Compound, Space group, Case, Method, Remark, Result, experimental value
YPt2B2C, I4/mmm, "neutral C vacancy, 30-atom cell", GGA-PBEsol, -, electronic density of states near the Fermi level (within about 0.4 eV) 0.321 states/eV per atom, -
Cu4Pb3CaAs4F4, "I4mm, No. 107", -, DFT-LDA, -, computed bandgap 0.00 eV, -
K2Pd3Te4 (potassium palladium telluride), "Fmmm, No. 69", "(110) surface, 11.4 Å thick", PBEsol+SOC, -, ionization energy 4.20 eV, -
Al5P3As2, C2, -, PET-MAD-S 1.6 (machine-learned potential), -, G_Hill 44.37 GPa; polycrystalline Young's modulus (Hill) 110.9 GPa; Poisson's ratio (Voigt–Reuss–Hill average) 0.250; calculated Vickers hardness (empirical relation) 6.700 GPa; vL (polycrystal) 6.747 km/s; transverse wave speed cT in a polycrystalline solid 3.895 km/s, -
Pd-Au-In compound Pd2Au3In, "Fddd, No. 70", "neutral point defect Au_i, 36-site supercell", r²SCAN, -, electronic density of states near the Fermi level (within about 0.4 eV) 0.323 states/eV per atom, -
Li2Ba2SbBi, "P-6m2, No. 187", "(11-20) surface, 9.8 Å thick", DFT-LDA, doubtful: it includes the strain energy of another functional's geometry, surface energy σ 0.68 J m-2, -
La5Rh2Ge, Fmmm, "Sn substituting for Ge, 1 in 4", r²SCAN, -, unit-cell parameter a 11.38 angstrom; lattice parameter b 11.39 angstrom; unit cell dimension c 13.72 angstrom; average distance from the impurity site to the 10 nearest atoms 3.446 angstrom; ΔV_atom/V_atom 1.617 %, -
Mn-Co-Ni compound MnCo3Ni6, "P21/m, No. 11", -, MEAM (force field), -, Debye temperature from elastic constants 465.8 K, -
Hf-Ag-Sn compound Hf5AgSn3, "P63/mcm, No. 193", "point defect Ti_Hf (7-fold site), 1 of 20 replaced", GGA-PBEsol, -, electronic density of states near the Fermi level (within about 0.4 eV) 0.696 states/eV per atom, -
Fe2Ir, C2/m, -, GGA-PBEsol, doubtful: it relaxed to a cell whose proportions differ from the given one's by over 8%, electronic density of states near the Fermi level (within about 0.2 eV) 1.125 states/eV per atom; spin polarization around the Fermi energy 4.23 %; maximum site-projected spin moment 2.262 Bohr magnetons, -
Ni-Yb compound NiYb, -, "(010)-oriented film, around 10 Å in thickness", r²SCAN, doubtful, work function 3.32 eV, -
Al2Se3 (aluminum selenide), "P3m1, No. 156", "neutral point defect H_i, 45-site supercell", r²SCAN+D3(BJ), -, computed widest band gap in the vicinity of the Fermi level 1.869 eV; computed E_LUMO − E_HOMO 0.000 eV, undoped Al2Se3 (α): band gap 3.1 eV
hexagonal Na3P, "P63/mmc, No. 194", "neutral point defect V_P, 24-site supercell", r²SCAN, -, average outward breathing displacement of the defect's nearest neighbours 0.094 angstrom; maximum host-atom displacement 0.358 angstrom, -
MnAg2SiS4, "I-42m, No. 121", -, HSE, -, average volume per atom 21.8 Å3/atom, -
CrSi2, Fddd, "neutral Cr-on-Si antisite, 36-atom cell", N12, -, computed E_LUMO − E_HOMO 0.000 eV, -
Mg5LaAg4, P4/mmm, "neutral Ag-on-Mg antisite (site 2 of 3), 40-atom cell, from the pure elements", TM, doubtful: it includes the strain energy of another functional's geometry, ΔEf 0.15 eV, -
ordered Ge0.5Si5.5C, "R3m, No. 160", "point defect N_C (site 1 of 2), 1 of 6 replaced", r²SCAN, -, electronic density of states near the Fermi level (within about 0.4 eV) 0.108 states/eV per atom, -
Li2MgCoF6, R3, "neutral Li vacancy (3-fold site), 40-atom cell", r²SCAN+rVV10, -, total spin magnetic moment of the cell 13 Bohr magnetons; maximum site-projected spin moment 2.874 Bohr magnetons, -
Ti-Co-Al compound TiCo2Al2, -, "(100)-oriented film, around 11 Å in thickness", EV93, -, electronic density of states near the Fermi level (within about 0.2 eV) 0.710 states/eV per atom; spin polarization around the Fermi energy 2.19 %; maximum site-projected spin moment 1.408 Bohr magnetons, -
HgIn2PbBr4, C2/m, -, GW (G0W0@HSE06), -, computed bandgap 2.19 eV, -
K3TcC4N4O2, P-1, "neutral K vacancy (4-fold site), 28-atom cell", r²SCAN, -, total spin magnetic moment of the cell 1 Bohr magnetons; maximum site-projected spin moment 0.253 Bohr magnetons, -
ordered AlP0.6As0.2Sb0.2, "R3m, No. 160", "point defect Te_P (site 2 of 3), 1 of 12 replaced", DFT-LDA, -, computed E_LUMO − E_HOMO 0.000 eV, -
Sc2ZnSnN4 (scandium zinc tin nitride), "Pm, No. 6", "neutral point defect V_Sn, 32 atoms per supercell, pure elements as reference", PET-OMat-S (machine-learned potential), -, ΔEf 6.67 eV, -
RuBiSb (ruthenium bismuth antimonide), "P21/c, No. 14", "(010) surface, 13.6 Å thick", HSE12s, -, computed minimum direct energy gap 0.320 eV, -
Zr2CrZn, P4/mmm, "(110) surface, 9.2 Å film", r²SCAN+rVV10, -, work function 4.21 eV, -
Mo-Cu-Al compound MoCuAl4, "P4/mmm, No. 123", -, HISS, -, electronic density of states near the Fermi level (within about 0.2 eV) 0.378 states/eV per atom, -
BaO6Cl2, Fdd2, "N substituting for O (site 2 of 3), 1 in 24", r²SCAN, -, substitutional energy 4.37 eV, -
RbBC4N4, "I41/a, No. 88", "neutral point defect V_Rb, 40-site supercell", TASK, -, total spin magnetic moment of the cell 1 Bohr magnetons; maximum site-projected spin moment 0.055 Bohr magnetons, -
ordered In1.5Ga4.5Al6GeAs11, "P1, No. 1", dopants close together, r²SCAN, doubtful: the reference from which the result counts may be unsound, pair interaction energy (negative = attractive) -0.401 eV, -
Ag3PS4, "Pmn21, No. 31", -, M05, -, computed widest band gap in the vicinity of the Fermi level 3.176 eV; computed E_LUMO − E_HOMO 3.176 eV, "optical gap 2.43 eV (at room temperature, by diffuse reflectance)"
Fe-Pt-Pd compound Fe4PtPd, "P2/m, No. 10", -, r²SCAN, -, net magnetic moment μ 2.07 μ_B/atom, -
ScSbO4, "P21/c, No. 14", "(001) surface, 13.2 Å thick", r²SCAN, -, surface energy σ 1.55 J m-2, -